[AMSET without the carriers' screening of phonons (r2SCAN's bands fitted to HSE06's, with spin-orbit coupling)] Cu2AlBSe4 in I-4, no. 82: Seebeck coefficient calculated with AMSET at 900 K and an electron concentration of 10¹⁹ cm⁻³ = -438 μV K⁻¹, Fröhlich scattering rate for electrons in the pristine material at 900 K = 90.1 per ps, Fröhlich scattering fraction for electrons in the impurity-free crystal at 900 K = 88 %
[Boltzmann equation in the hybrid HSE06] calcite-type GaBO3 in R-3c, no. 167: wave-like tunneling fraction of κ_L at room temperature from the Boltzmann transport equation with HSE06 = 2.57 %, ratio of maximum to minimum directional lattice thermal conductivity at room temperature from the Boltzmann transport equation with HSE06 = 1.02, HSE06-BTE phonon thermal conductivity at room temperature, minimised over all directions = 15.54 W/m-K, mean relative phonon linewidth at room temperature (BTE, HSE06) = 1.16 %, Tr(κ_ph)/3 at room temperature at the HSE06 level = 15.6 W/m-K
[Boltzmann equation in r2SCAN+rVV10, with Na's mass set to 39.1] Na2ZnSe2 in Ibam, no. 72, temperature: 300, mass of: Na, mass: 39.1: κ_l,avg (300 K, BTE, r2SCAN, mass of one element modified) = 1.15 W/m-K, largest eigenvalue of κ_lat (r2SCAN, phonon BTE, T = 300 K, one element's mass altered) = 1.36 W/m-K, minimum over directions of the lattice thermal conductivity κ_l at room temperature from r2SCAN Boltzmann transport with mass substitution on one element = 0.93 W/m-K, lattice thermal conductivity anisotropy κ_max/κ_min at room temperature with one element's mass changed (BTE, r2SCAN) = 1.47, mean phonon thermal conductivity of the isotopically pure crystal at room temperature from the Boltzmann transport equation in r2SCAN, with the mass of one element altered = 1.15 W/m-K, average phonon linewidth-to-frequency ratio at room temperature from the r2SCAN Boltzmann transport equation with the mass of one element modified = 5.28 %
[AMSET without the carriers' screening of phonons (r2SCAN's bands fitted to HSE06's, with spin-orbit coupling)] TlCuPSe3 in P2_1/c, no. 14: POP share of the total hole scattering rate at 600 K (pure crystal) = 98 %, p-type power factor anisotropy at 600 K (AMSET, best-axis peak over worst-axis value at the same doping) = 1.3, p-type PF_max (AMSET, best axis, 600 K) = 2.3 μW/(cm K²), hole conductivity σ_p from AMSET (10¹⁹ holes/cm³, 600 K) = 2 S/cm, hole mobility at p = 10¹⁹ cm⁻³ and 600 K (AMSET) = 1 cm2/V·s
[r2SCAN+U] Y3VO6 in Cmc2_1, no. 36: bulk elastic modulus = 145 GPa
[Meep, on r2SCAN+rVV10 with the gap of HSE06] TiV2O4 in Cmmm: WGP extinction ratio at 193 nm = 8.3 dB, transmission of the wire grid at 193 nm = 60 %
[Boltzmann equation in r2SCAN+U] YMn2O5 in Pbam, no. 55 (remark: without scattering by spins): ratio of maximum to minimum directional lattice thermal conductivity at room temperature from the Boltzmann transport equation with r2SCAN+U = 1.71, r2SCAN+U BTE phonon thermal conductivity κ_ph in the direction of poorest heat conduction at room temperature = 8.01 W/m-K, r2SCAN+U direction-averaged lattice thermal conductivity κ_L at room temperature = 10.9 W/m-K
[AMSET without the carriers' screening of phonons (r2SCAN's bands fitted to HSE06's, with spin-orbit coupling)] SrLa2Se4 in I-42d: μ_n at 600 K from AMSET = 9 cm2/V·s, n-type PF_max at 600 K calculated with AMSET = 10.7 μW/(cm K²), Seebeck coefficient calculated with AMSET at 600 K and an electron concentration of 10¹⁹ cm⁻³ = -370 μV K⁻¹, maximum figure of merit zT under electron doping at 600 K using an assumed lattice thermal conductivity = 0.35, μ_e (AMSET, 600 K, second-best axis) = 7 cm2/V·s, Fröhlich scattering rate for electrons in the pristine material at 600 K = 248.6 per ps
[DFT-r2SCAN] Al8GeO14 in Pmc2_1, no. 26: atomic volume = 11.5 Å^3/atom
[DFT-HSE06] BiBO3 in P2_1/c, no. 14: computed electronic band gap = 4.43 eV
[r2SCANh] KMgBO3 in P213: ε_∞ = 2.33, lowest zone-center optical phonon frequency = 102 cm⁻¹, maximum phonon frequency ω_max at Γ (with NAC) = 1412 cm⁻¹
[r2SCAN+U] MnSO4 in Cmcm: maximum local magnetic moment = 4.25 Bohr magnetons, magnetization = 0.00 T, energy advantage of parallel spin alignment over the best alternative arrangement = -5 meV per magnetic atom [experiment: ordered moment 4.8 μB (for Mn, 4.2 K, neutron powder diffraction)]
[DFT-r2SCAN] Ca4GaSi3 in Pmm2: E_f = -0.61 eV per atom
[DFT-r2SCAN] W2AlB2 in Cmmm, no. 65: atomic volume = 11.1 Å^3/atom
[DFT-r2SCAN] CaTi2N3 in P-3m1, no. 164: atomic volume = 10.8 Å^3/atom
[DFT-HSE06] sulvanite Cu3NbSe4 in P-43m: computed smallest valence-to-conduction band separation at the same k-point = 2.71 eV [experiment: smallest direct gap 2.45 eV (powder, optical absorption)]
[r2SCAN+rVV10] BaAu2SiS4 in I222: E_f = -0.98 eV per atom
[DFT-r2SCAN] Hf15SiO32 in P1, no. 1: atomic volume = 11.4 Å^3/atom
[ensemble Monte Carlo (on r2SCAN's valleys corrected by HSE06, with an input set by hand)] chalcopyrite BeSnAs2 in I-42d, bands: hse06, direction: fastest, kelvin: 600, field: 100, length: 50, height: 1.0 (remark: with an input chosen by hand, with couplings borrowed from higher states): peak drift velocity v_p of electrons at 600 K = 0.581 10⁷ cm/s, applied field at 600 K needed to bring electrons to 90% of their highest drift velocity = 49 kV/cm, percentage fall in electron velocity from its maximum on doubling the field at 600 K = 9 %, electron v_d at 100 kV/cm, 600 K = 0.58 10⁷ cm/s, mean electron energy ⟨E⟩ (F = 100 kV/cm, T = 600 K) = 0.261 eV, average electron velocity over the first 50 nm at 100 kV/cm and 600 K = 0.74 10⁷ cm/s
[r2SCAN+U] orthorhombic TbVO3: bulk elastic modulus = 200 GPa
[DFT-r2SCAN] Ni3Pt2B2 in C2/m, no. 12, (201)-oriented surface, spin-restricted: work function φ = 5.21 eV
[HSE06 with spin-orbit coupling where it matters, averaged at 300 K, over all directions] beta-GaTe: average effective mass of holes with the HSE06 hybrid functional = 0.28 mₑ [experiment: GaTe (monoclinic, C2/m): hole mass 1.34 m_e]
[DFT-HSE06] SrDy2O4 in Fd-3m, no. 227 (remark: 4f levels left out): computed electronic band gap = 5.11 eV
[DFT-r2SCAN] GaSn2Bi in R3m, no. 160: √⟨v_F²⟩ = 4.93 10⁵ m/s, plasma energy along the a direction = 1.09 eV, plasma energy along the b direction = 1.09 eV, intraband plasma frequency for c-axis polarisation = 0.83 eV